{"compound": "CsIBr", "space_group": "C2/m, monoclinic", "system": "100% unlike-species pairs, C2/m ordering", "method": "MS-B86bl", "remark": "doubtful: it includes the strain energy of another functional's geometry", "formation energy [eV/atom]": -1.23}
{"compound": "RbCd4Bi3", "space_group": "P4/mmm", "method": "PBEsol", "calculated band gap [eV]": 0.00}
{"compound": "VZr3Se5Te3", "space_group": "P3m1, trigonal", "method": "optB88-vdW", "density of states within about 0.4 eV of the Fermi level [states/eV per atom]": 0.426, "spin polarisation near the Fermi level [%]": 44.42, "largest spin moment on one atom [μB]": 1.704}
{"compound": "Co2Ag2Ru", "space_group": "I4mm", "method": "PBEsol+DMFT", "largest lasting moment of a d shell in the paramagnet [μB]": 1.333, "largest instantaneous moment of a d shell [μB]": 1.757, "mass enhancement of the quasiparticles": 3.126}
{"compound": "Sr3GeO", "space_group": "Pnma, orthorhombic", "system": "ε_[010] = -2.4%, uniaxial", "method": "r2SCAN", "energy relative to the unstrained cell [meV/atom]": 4.521, "uniaxial stress, positive in tension [GPa]": -2.311}
{"compound": "LaGa2", "space_group": "P6/mmm, hexagonal", "system": "ε_[1-100] = -2%, uniaxial", "observed": "unstrained LaGa2 (P6/mmm): volume 23.79 Å³/atom (diffraction)", "method": "SG4", "volume [Å³/atom]": 22.8}
{"compound": "K3Rb3H4Cl2", "space_group": "C2", "method": "PBEsol", "bulk modulus [GPa]": 14}
{"compound": "Rb2CaMgSb2", "space_group": "Ima2, orthorhombic", "method": "r2SCAN", "energy relative to the P-4m2 order [meV/atom]": 3.748}
{"compound": "Cu7Cd", "space_group": "Fm-3m, cubic", "system": "at 5 GPa", "method": "WC", "density of states within about 0.2 eV of the Fermi level [states/eV per atom]": 0.309}
{"compound": "Fe3PtNi4", "space_group": "C2/m, monoclinic", "system": "(010) in-plane biaxial strain of -4.5%", "method": "LDA+SOC", "magnetic moment [μB/atom]": 1.30}
{"compound": "Hf3ScBi2As2", "space_group": "P3m1, trigonal", "method": "PET-OMAD-S (machine-learned potential)", "volume [Å³/atom]": 22.0}
{"compound": "Ta5In3", "space_group": "Cmmm", "method": "PET-OMAD-S (machine-learned potential)", "volume [Å³/atom]": 18.6}